Calculated properties

ZnCd2MgO4 [Pm], (001) plane strained biaxially by +3.6% by GGA-PBEsol -> length of lattice vector a 5.460 angstrom, b 3.528 angstrom, c 5.877 angstrom, ρ_calc 5.552 g/cc, mean nearest-neighbor separation 2.029 angstrom, min. O–1NN distance 1.960 angstrom
NbLiO2 [P63/mmc], pressure: 3 GPa by LDA -> calculated minimum direct energy gap 1.684 eV
Cd4MgSe2Te3 [I-4m2] by LDA -> conduction-band effective mass 0.07 mₑ
B2 FeV by LDA -> DOS near EF (about ±0.2 eV) 1.519 states/eV per atom, Fermi velocity averaged over the Fermi surface 2.586 10⁵ m/s, spin polarization around the Fermi energy 56.48 %, shear modulus (VRH average) 49.79 GPa, Young's modulus E in the Hill approximation 140.7 GPa, C11 306.1 GPa [observed: shear modulus = 65.6 GPa (ultrasonic pulse-echo)]
In4ScY3B4N12 [P3m1] by GGA-PBEsol -> incompressibility 86 GPa
VTe2, 2D form, under an in-plane biaxial strain of +1% by HSE -> calculated electronic band gap 0.00 eV
SiO2 [C2], (001) plane strained biaxially by +2% by PET-OMAD-S (machine-learned potential) -> volume 17.7 Å³ per atom [observed: unstrained SiO2 (P3121): volume = 12.58 Å³/atom (diffraction)]
Ge2SbGaTe5 [P3m1], (0001) plane strained biaxially by +3% by rev-vdW-DF2 -> volume 29.0 Å³ per atom
Zn2SnCdO4 [Imm2], pressure: 5 GPa by PBEsol+D3 -> volume 13.0 Å³ per atom
Zn2SrN2 [P-3m1] by revPBE -> calculated electronic band gap 0.58 eV [observed: band gap = 1.6 eV (powder)]
Hf2CaSrO6 [P4/mmm] by r²SCAN -> calculated electronic band gap 4.33 eV
GaInSc2O6 [P-3m1], +2% (0001) biaxial strain, out-of-plane dimension fixed by r²SCAN0 -> calculated minimum direct energy gap 4.473 eV
cubic perovskite IrSrO3 by GGA-PBEsol -> ρ_calc 8.814 g/cc, mean nearest-neighbor separation 2.140 angstrom, length of lattice vector a 3.953 angstrom, mean distance d_avg of the 6 nearest atoms from the Ir site 1.976 angstrom
B20 FeSi, (111) plane strained biaxially by +1% by GGA-PBE (remark: doubtful: the gap is so narrow that the bands may be crossed or inverted) -> calculated minimum direct energy gap 0.158 eV [observed: unstrained FeSi (cubic FeSi (B20), P213): smallest direct gap = 0.07 eV (single crystal, 7 K, spectroscopic ellipsometry)]
Y2Ag5Al [R-3m] by PET-OMat-S (machine-learned potential) -> shear modulus (VRH average) 7.35 GPa, Young's modulus E in the Hill approximation 21.35 GPa, C11 93.31 GPa, C12 67.60 GPa, C13 64.47 GPa, C33 103.8 GPa
AlIn2ScO6 [R3] by GGA-PBE (remark: doubtful) -> harmonic mean of the directional hole effective masses 2.537 mₑ